{"compound": "spinel MgSc2S4", "system": "starting from the Fd-3m phase", "method": "r2SCAN meta-GGA", "formation energy [eV/atom]": -2.07}
{"compound": "Cr3 In1 N1", "space_group": "Pm-3m", "method": "DFT-LDA", "bulk modulus B_0 [GPa]": 264}
{"compound": "As5 B3 In2", "space_group": "Fmm2", "system": "P = 0.5 GPa", "method": "rev-vdW-DF2", "unit-cell parameter a [Å]": 6.745, "lattice parameter b [Å]": 18.90, "cell length c [Å]": 6.561, "density [g/cm³]": 5.057, "average nearest-neighbour interatomic distance [Å]": 2.080, "average first-shell bond length around the As site [Å]": 2.000}
{"compound": "C1 Si1", "space_group": "P3m1", "method": "DFT (PBE)", "V/N [Å3/atom]": 10.5, "measured": "C1 Si1 (24-layer polytype, R3m): volume = 10.37 Å³/atom (diffraction)"}
{"compound": "Na2 O2 Pt1", "space_group": "Immm", "system": "+1% strain applied along the [001] axis", "method": "DFT (PBE)", "maximum first-shell bond length around oxygen [Å]": 2.070, "mean transverse normal strain [%]": -0.210}
{"compound": "Hf4 N5 Nb1", "space_group": "R-3m", "method": "r2SCAN meta-GGA", "unit-cell parameter a [Å]": 3.180, "cell length c [Å]": 38.86, "density [g/cm³]": 12.83, "average nearest-neighbour interatomic distance [Å]": 2.230}
{"compound": "high quartz (SiO2)", "method": "HSE06@PBE", "calculated energy band gap [eV]": 7.38, "measured": "SiO2 (phase not stated): band gap = 9.0 eV (indirect)"}
{"compound": "RuBC", "space_group": "P-6m2", "method": "DFT (PBE)", "formation energy [eV/atom]": 0.52}
{"compound": "Al1 Cd1 S7 Y3", "space_group": "P6_3", "method": "PBE0@PBE", "calculated direct band gap [eV]": 4.010}
{"compound": "matlockite (PbFCl)", "space_group": "P4/nmm", "system": "at 4 GPa", "method": "DFT (PBEsol)", "reciprocal of the direction-averaged inverse hole effective mass [m_0]": 0.854}
{"compound": "rock-salt YN", "system": "biaxially strained by +1.6% in the (001) plane", "method": "r2SCAN meta-GGA", "total energy per atom referenced to zero strain [meV/atom]": 7.981, "mean biaxial stress (tension positive) [GPa]": 5.457}
{"compound": "Cl2 Co1", "system": "ultrathin sheet, +4% uniaxial strain along the shortest lattice vector", "method": "r2SCAN meta-GGA", "CBM depth below vacuum [eV]": 5.44}
{"compound": "chalcopyrite AgInSe2", "system": "biaxially strained by +1% in the (001) plane", "method": "PET-OMat-S (machine-learned potential)", "lowest ω_opt(Γ) (< 0 if imaginary) [cm^-1]": 30.29}
{"compound": "BaFe2PbO6", "space_group": "P4/mmm", "method": "DFT (PBEsol)", "maximum spin magnetic moment on a single atom [μ_B]": 2.870}
{"compound": "spinel CdCr2S4", "space_group": "Fd-3m", "system": "NM calculation", "method": "DFT (PBE)", "unit-cell parameter a [Å]": 10.09, "density [g/cm³]": 4.464, "average nearest-neighbour interatomic distance [Å]": 2.382, "measured": "CdCr2S4 (cubic spinel, Fd-3m): a = 10.247 Å (300 K, X-ray diffraction); CdCr2S4 (spinel, Fd-3m): density = 4.259 g/cm³ (theoretical density of fully dense material)"}
{"compound": "hcp Ta", "method": "EAM (force field)", "remark": "doubtful: it relaxed to a cell whose proportions differ from the given one's by over 8%", "V/N [Å3/atom]": 18.6, "measured": "Ta (P-421m): volume = 18.44 Å³/atom (295 K, diffraction)"}
{"compound": "O10 Ta3 V1", "space_group": "Amm2", "system": "biaxially strained by -1.6% in the (001) plane", "method": "DFT (PBEsol)", "reciprocal of the direction-averaged inverse hole effective mass [m_0]": 2.151, "total energy per atom referenced to zero strain [meV/atom]": 4.485, "mean biaxial stress (tension positive) [GPa]": -2.778}
{"compound": "As1 Mo1 Si1", "space_group": "P4/nmm", "method": "DFT (PBE)", "remark": "without LO-TO splitting", "ω_max(Γ) [cm^-1]": 438}
{"compound": "ordered Ga0.125Al0.875As0.5Sb0.5", "space_group": "Cm", "system": "biaxially strained by +3% in the (100) plane", "method": "DFT (PBEsol)", "V/N [Å3/atom]": 27.1}
{"compound": "Nb1 S3 Te1 W1", "space_group": "Pm", "system": "biaxially strained by +0.5% in the (001) plane", "method": "PBE+D3(BJ)", "unit-cell parameter a [Å]": 5.768, "lattice parameter b [Å]": 3.322, "cell length c [Å]": 12.29, "density [g/cm³]": 7.057, "average nearest-neighbour interatomic distance [Å]": 2.474, "distance from niobium to the closest atom in its first coordination shell [Å]": 2.420}
{"compound": "ordered Ge0.5Si0.5O2", "space_group": "P2_1", "system": "P = 2 GPa", "method": "r2SCAN meta-GGA", "average electron effective mass [m_0]": 0.52}
{"compound": "GaAlN2", "space_group": "P3m1", "system": "+2% biaxial strain in the (0001) plane", "method": "WC", "calculated energy band gap [eV]": 2.36}
{"compound": "YNbO4", "space_group": "P-4m2", "system": "at 6 GPa", "method": "revPBE", "V/N [Å3/atom]": 11.7, "measured": "YNbO4 (C2/c) at ambient pressure: volume = 12.36 Å³/atom (diffraction)"}
{"compound": "full-Heusler FeCo2Ge", "method": "r2SCAN meta-GGA", "average band velocity magnitude at E_F [10⁵ m/s]": 9.804, "maximum spin magnetic moment on a single atom [μ_B]": 3.097}
{"compound": "As1 Ce1 Ir1", "space_group": "P6_3/mmc", "method": "DFT (PBEsol)", "formation energy [eV/atom]": -0.98}
{"compound": "O4 Sb1 Ta1", "space_group": "Cmmm", "method": "MS2", "average electron effective mass [m_0]": 0.44}
{"compound": "O8 Ti2 V1 W1", "space_group": "Pmmm", "method": "SevenNet-0 (machine-learned potential)", "remark": "doubtful: it relaxed to a cell whose proportions differ from the given one's by over 8%", "lowest ω_opt(Γ) (< 0 if imaginary) [cm^-1]": -208.2}
{"compound": "ordered Ga2Se0.5S2.5", "system": "ultrathin sheet, in the unit cell of Sc4SeS5", "method": "r2SCAN+D3(BJ)", "remark": "doubtful", "CBM depth below vacuum [eV]": 3.79}
{"compound": "Co1 Mn1 Ti1 V1", "space_group": "P4mm", "method": "PET-OMat-S (machine-learned potential)", "bulk modulus B_0 [GPa]": 185}
{"compound": "Hf1 Te8 W1", "space_group": "P422", "system": "-2.25% (001) biaxial strain, out-of-plane dimension fixed", "method": "DFT (PBE)", "average nearest-neighbour interatomic distance [Å]": 2.858, "distance from tungsten to the closest atom in its first coordination shell [Å]": 2.847, "maximum first-shell bond length around tungsten [Å]": 2.847}
{"compound": "ordered Hf0.25Zr0.25Ti0.5Si2", "space_group": "Amm2", "system": "biaxially strained by +1% in the (001) plane", "method": "DFT (PBE)", "electronic density of states near the Fermi level (within about 0.4 eV) [states/eV per atom]": 0.284}
{"compound": "Pt1 Ru5", "space_group": "Pmmn", "method": "r2SCAN meta-GGA", "electronic density of states near the Fermi level (within about 0.4 eV) [states/eV per atom]": 0.922}